Formula  Space group  Case  Functional  Remark  Result  expt.
CoAgCu6  P4/mmm, no. 123  -  optB88-vdW  -  largest spin moment on one atom 1.228 μB  -
hexagonal InGaO3  P63/mmc  +1.5% uniaxial strain along [0001]  DFT-PBEsol  -  mean transverse strain -0.439 %  -
Mn3FeGe4  R3  at 4 GPa  DFT-PBEsol  -  density of states within about 0.2 eV of the Fermi level 0.580 states/eV per atom; spin polarisation near the Fermi level -44.96 %; largest spin moment on one atom 1.962 μB  -
ZrSi2O6  C222  -  HSEsol  -  calculated smallest direct gap 6.860 eV  -
In3AlO6  R3, no. 146  -  MACE-MPA-0+D3(BJ) (machine-learned potential)  -  bulk modulus 174 GPa  -
MgO (magnesium monoxide)  P42/mnm, no. 136  -  DFT-PBE  -  calculated band gap 3.4 eV  MgO (Fm-3m): band gap = 7.6 eV
WTi3Si3Ge  Pm, no. 6  +2.4% biaxial strain in the (001) plane  DFT-r2SCAN  -  lattice constant a 5.010 Å; lattice constant b 3.090 Å; lattice constant c 7.972 Å; density 6.515 g/cm³; mean distance to the nearest neighbour 2.608 Å; shortest distance from Si to its first shell of neighbours 2.578 Å  -
Li2PdH4  I4/mmm, no. 139  -  DFT (LDA)  -  energy of formation -0.4 eV per atom  -
WSSe  P-6m2  P-6m2 order with 5% unlike pairs  PET-OMAD-S+D3(BJ) (machine-learned potential)  -  volume 18 Å³ per atom  -
CdI2-type stannic selenide  -  +2% biaxial strain in the (0001) plane  PBE+D3(BJ)  -  strain normal to the (0001) plane -2.506 %  -
MgZn3O4  Cm, no. 8  -0.5% uniaxial strain along [001]  DFT-PBEsol  -  longest distance from Mg to its first shell of neighbours 1.976 Å; mean transverse strain 0.182 %  -
HfO2  P42/nmc  +2.4% uniaxial strain along [001], other dimensions held  DFT-PBEsol  -  mean distance to the nearest neighbour 2.059 Å; shortest distance from Hf to its first shell of neighbours 2.059 Å; longest distance from Hf to its first shell of neighbours 2.059 Å  -
Zr2TiN3  P21/m, no. 11  -  r2SCAN+rVV10  -  density of states within about 0.4 eV of the Fermi level 0.352 states/eV per atom  -
CuInP2Se6  P-31c  -  PBE+D3(BJ)  -  lattice constant a 6.357 Å; lattice constant c 12.99 Å; density 5.216 g/cm³; mean distance to the nearest neighbour 2.314 Å; shortest distance from Se to its first shell of neighbours 2.212 Å; longest distance from Se to its first shell of neighbours 2.212 Å  a = 6.402, c = 13.35 Å (powder, X-ray diffraction)
AlAsO4  I-4  -  DFT-PBEsol  -  lowest optical phonon at the zone centre (negative if imaginary) 135.2 cm⁻¹; mean electronic relative permittivity 2.438; long-wavelength refractive index (mean over directions) 1.562; birefringence (extraordinary less ordinary index) 0.010  AlAsO4 (trigonal, P3121): refractive index = 1.596 (at 589.6 nm)
PbHfN2  P3m1  -  PBE+D3(BJ)  -  hole mass (harmonic mean over directions) 0.717 m_e  -
CuSn3  C2/m  -  DFT-PBEsol  -  volume 23 Å³ per atom  -
rock-salt TiN  Fm-3m  +1.5% biaxial strain in the (110) plane, other dimensions held  DFT-PBE  without LO-TO splitting  top optical phonon 482 cm⁻¹  -
zinc-blende BP  F-43m  -1.5% uniaxial strain along [111]  HSE06@PBE  -  calculated band gap 1.9 eV  unstrained BP (zincblende, F-43m): band gap = 2.1 eV (300 K)
Li12WMoN8  P-4m2  -  PET-OMat-S (machine-learned potential)  -  shear modulus (Hill average) 72.59 GPa; Young's modulus (Hill average) 168.2 GPa; elastic constant C11 182.7 GPa; elastic constant C12 46.94 GPa; elastic constant C13 31.59 GPa; elastic constant C33 156.6 GPa  -
SiO2 (silicon(IV) oxide)  P6422, no. 181  -3.6% biaxial strain in the (11-20) plane, other dimensions held  GLLB-SC  -  calculated band gap 10.0 eV  unstrained SiO2 (quartz, P3121): band gap = 9.0 eV (approximate)
Cu2InAlSe4  I-4, no. 82  +3% uniaxial strain along [100], other dimensions held  DFT-PBEsol  doubtful: the gap is so narrow that the bands may be inverted  hole mass (harmonic mean over directions) 0.145 m_e  -
CsAuSe  Cmcm  +0.75% biaxial strain in the (001) plane  DFT-r2SCAN  -  hole mass (harmonic mean over directions) 0.864 m_e; energy relative to the unstrained cell 0.291 meV/atom; mean in-plane stress, positive in tension 0.203 GPa  -
SrPbHf2O6  P4/mmm, no. 123  -  DFT-PBE  -  volume 14 Å³ per atom  -
HfZr2WF12  R-3m, no. 166  -0.75% uniaxial strain along [1-100]  DFT (LDA)  -  calculated band gap 0.0 eV  -
BaAl2ZrO6  P21/m, no. 11  at 6 GPa  HSE06@PBE  -  calculated smallest direct gap 4.418 eV  -
CaV2O6 (calcium metavanadate)  C2/m, no. 12  at 1.5 GPa  DFT-PBE  -  calculated smallest direct gap 2.746 eV  -
Ti3AlGe2  P63/mmc, no. 194  -  PBE+SOC  -  density of states within about 0.4 eV of the Fermi level 0.591 states/eV per atom  -
InSc2AlO6  R3, no. 146  -  DFT-PBE  -  calculated smallest direct gap 3.672 eV  -
PdTe2  P-3m1  -  DFT (LDA)  -  density of states within about 0.2 eV of the Fermi level 0.488 states/eV per atom; mean Fermi velocity 6.387 10⁵ m/s  -
Mn3SnC  Pm-3m, no. 221  -  DFT-r2SCAN  -  density of states within about 0.2 eV of the Fermi level 0.770 states/eV per atom; spin polarisation near the Fermi level -50.91 %; largest spin moment on one atom 2.830 μB  ordered moment = 2.3 μB (for Mn, give or take 0.1, the larger of two different Mn moments, at 6 K, by neutron diffraction, on a powder)
BaMnO3 (barium manganese trioxide)  P63mc, no. 186  -  DFT-PBEsol  not the ground state  largest spin moment on one atom 2.688 μB; energy relative to the P63cm structure 2.290 meV/atom  BaMnO3 (hexagonal, P63/mmc): ordered moment = 3 μB (for Mn, 1.8 K)